crystal & symmetry & functional & result & measured \\
\hline
Sn$_{2}$(SO$_{4}$)$_{3}$ & R$\bar{3}$, No. 148 & r2SCAN shifted to the HSE06 gap & RI (long-wavelength limit) 1.67; ε$_{inf}$ 2.80; real refractive index (589 nm) 1.70; long-wavelength Δn 0.009; Δn at 589 nm 0.009; Abbe coefficient 40 & - \\
Ba$_{3}$Ti$_{2}$S$_{7}$ (barium titanium sulfide) & I4/mmm, No. 139 & r2SCAN shifted to the HSE06 gap & RI (long-wavelength limit) 3.20; ε$_{inf}$ 10.3; real refractive index (589 nm) 3.90; long-wavelength Δn 0.299; Δn at 589 nm 0.095; direct absorption edge (α = 1 μm⁻¹) 0.82 eV & - \\
Rb$_{4}$MgU$_{3}$O$_{12}$ (rubidium magnesium uranium oxide) & Im$\bar{3}$m, No. 229 & r2SCAN shifted to the HSE06 gap & RI (long-wavelength limit) 2.02; ε$_{inf}$ 4.06; real refractive index (589 nm) 2.08; Abbe coefficient 22; direct absorption edge (α = 1 μm⁻¹) 4.20 eV; calculated E$_{onset}$ − E$_{g}$ 0.23 eV & - \\
Ba$_{2}$MnF$_{6}$ (barium manganese fluoride) & P$\bar{3}$m1, No. 164 & r2SCAN+U shifted to the HSE06 gap & RI (long-wavelength limit) 1.58; ε$_{inf}$ 2.51; real refractive index (589 nm) 1.60; long-wavelength Δn 0.003; Δn at 589 nm 0.003; Abbe coefficient 80 & - \\
lead sulfide & P6$_{3}$/m, No. 176 & r2SCAN+rVV10 shifted to the HSE06 gap & RI (long-wavelength limit) 3.12; ε$_{inf}$ 9.72; real refractive index (589 nm) 3.84; long-wavelength Δn 0.223; Δn at 589 nm 0.335; direct absorption edge (α = 1 μm⁻¹) 2.28 eV & PbS (Fm-3m): refractive index = 4.1, electronic permittivity = 17.2 \\
K$_{5}$AuPoO$_{2}$ & P4/mmm, No. 123 & r2SCAN shifted to the HSE06 gap + SOC & RI (long-wavelength limit) 1.88; ε$_{inf}$ 3.54; real refractive index (589 nm) 1.99; long-wavelength Δn 0.136; Δn at 589 nm 0.193; direct absorption edge (α = 1 μm⁻¹) 2.63 eV & - \\
zircon-type thulium phosphate & - & r2SCAN shifted to the HSE06 gap & RI (long-wavelength limit) 1.73; ε$_{inf}$ 3.00; real refractive index (589 nm) 1.74; long-wavelength Δn 0.069; Δn at 589 nm 0.071; Abbe coefficient 77 & refractive index = 1.678 (at 589 nm, in the basal plane) \\
C$_{12}$H$_{18}$O$_{2}$S & C2, No. 5 & r2SCAN+rVV10 shifted to the HSE06 gap & RI (long-wavelength limit) 1.68; ε$_{inf}$ 2.82; real refractive index (589 nm) 1.71; long-wavelength Δn 0.159; Δn at 589 nm 0.180; Abbe coefficient 33 & - \\
BaCuScTe2Se & Cmcm & r2SCAN+rVV10 shifted to the HSE06 gap & RI (long-wavelength limit) 2.92; ε$_{inf}$ 8.52; real refractive index (589 nm) 3.38; long-wavelength Δn 0.139; Δn at 589 nm 0.156; direct absorption edge (α = 1 μm⁻¹) 1.53 eV & - \\
TlCoCrF$_{6}$ (thallium cobalt chromium fluoride) & Cm, No. 8 & r2SCAN+U shifted to the HSE06 gap & RI (long-wavelength limit) 1.63; ε$_{inf}$ 2.64; real refractive index (589 nm) 1.65; long-wavelength Δn 0.008; Δn at 589 nm 0.008; Abbe coefficient 39 & - \\
BaV12S16 & Cm & r2SCAN shifted to the HSE06 gap & RI (long-wavelength limit) 3.26; ε$_{inf}$ 10.6; real refractive index (589 nm) 3.81; long-wavelength Δn 0.339; Δn at 589 nm 0.419; direct absorption edge (α = 1 μm⁻¹) 1.38 eV & - \\
Sr$_{3}$FeNb$_{2}$O$_{9}$ (strontium iron niobium oxide) & P$\bar{1}$, No. 2 & r2SCAN+U shifted to the HSE06 gap & RI (long-wavelength limit) 2.20; ε$_{inf}$ 4.85; real refractive index (589 nm) 2.53; long-wavelength Δn 0.097; Δn at 589 nm 0.631; direct absorption edge (α = 1 μm⁻¹) 2.06 eV & - \\
C12H8N2O4Zn & Fdd2 & r2SCAN+rVV10 shifted to the HSE06 gap & RI (long-wavelength limit) 1.73; ε$_{inf}$ 2.99; real refractive index (589 nm) 1.76; long-wavelength Δn 0.185; Δn at 589 nm 0.200; Abbe coefficient 30 & - \\
SrAl$_{2}$GeO$_{6}$ & C2/c, No. 15 & r2SCAN shifted to the HSE06 gap & RI (long-wavelength limit) 1.63; ε$_{inf}$ 2.66; real refractive index (589 nm) 1.65; long-wavelength Δn 0.049; Δn at 589 nm 0.050; Abbe coefficient 59 & - \\
Cs$_{2}$U$_{2}$W$_{2}$O$_{13}$ (cesium uranium tungsten oxide) & P$\bar{1}$, No. 2 & r2SCAN shifted to the HSE06 gap & RI (long-wavelength limit) 1.86; ε$_{inf}$ 3.45; real refractive index (589 nm) 1.90; long-wavelength Δn 0.058; Δn at 589 nm 0.041; Abbe coefficient 26 & - \\
BaLa3Cr3TiO12 & P2/c & r2SCAN+U shifted to the HSE06 gap & RI (long-wavelength limit) 2.23; ε$_{inf}$ 4.98; real refractive index (589 nm) 2.30; long-wavelength Δn 0.022; Δn at 589 nm 0.027; Abbe coefficient 24 & - \\